Calculated properties

We ran r2SCAN on LaAgTiO4 (P4/nmm) and found that its volume is 13.3 Å³ per atom. In experiments on LaAgTiO4 (P4/nmm), the volume is 13.31 Å³/atom (diffraction).
When Rb2PdC2 (P-31m) is calculated with r2SCAN, the volume is 26.6 Å³ per atom. Experimentally, Rb2PdC2 (P-3m1) has a volume of 26.30 Å³/atom (diffraction).
When Y3IrI3 (P63/mcm) is calculated with r²SCAN+rVV10, the volume is 34.5 Å³ per atom.
We ran PBEsol on Rb2CdIn4As (P4mm) and found that its volume is 30.1 Å³ per atom.
We ran r²SCAN+rVV10 on Th2Te5 (I4/mmm) and found that its volume is 31.8 Å³ per atom.
We ran r²SCAN+rVV10 on LaNiBH (P4/nmm) and found that its volume is 13.6 Å³ per atom.
When KCeIO6 (P312) is calculated with r²SCAN+rVV10, the volume is 17.0 Å³ per atom.
We ran r2SCAN on PdAu2O4 (Cmmm) and found that its volume is 14.9 Å³ per atom.
We ran r²SCAN+rVV10 on Ag2SiP2 (I-42d) and found that its volume is 18.1 Å³ per atom.
We ran r2SCAN on KNO2 (P21/c) and found that its volume is 17.6 Å³ per atom. In the lab, KNO2 (Cm) shows a volume of 18.41 Å³/atom (diffraction).
When TlCuCdSe2 (I-4m2) is calculated with r2SCAN, the volume is 24.5 Å³ per atom.
When CsPt6P2 (I4/mmm) is calculated with r2SCAN, the volume is 19.4 Å³ per atom.
When BiMgO3F (Amm2) is calculated with r2SCAN, the volume is 12.5 Å³ per atom.
When NaCuHfSe2S (Cmcm) is calculated with r2SCAN, the volume is 20.9 Å³ per atom.
We ran r²SCAN+rVV10 on Y4C2I5 (C2/m) and found that its volume is 28.4 Å³ per atom.
When Li2GeSi (P4/mmm) is calculated with PBE, the volume is 14.9 Å³ per atom.
When BaNdInO4 (Cmcm) is calculated with r2SCAN, the volume is 15.9 Å³ per atom. As measured, BaNdInO4 (P21/c) has a volume of 15.78 Å³/atom (293 K, diffraction).
When GaSi6SCl (P3m1) is calculated with vdW-DF-cx, the volume is 21.9 Å³ per atom.
We ran r²SCAN+rVV10 on TiAuCd6 (P4/nmm) and found that its volume is 20.0 Å³ per atom.
We ran r2SCAN on TlBa2TaO6 (C2/m) and found that its volume is 14.9 Å³ per atom.
We ran r²SCAN+rVV10 on ZnSi3P4 (P2/m) and found that its volume is 20.8 Å³ per atom.
We ran r2SCAN on Hf2CS (R-3m) and found that its volume is 15.1 Å³ per atom.
When Zn4Ge3Mo3O16 (Pmn21) is calculated with r²SCANh, the volume is 10.6 Å³ per atom.
We ran r2SCAN on MoRe2B4C (P3m1) and found that its volume is 9.4 Å³ per atom.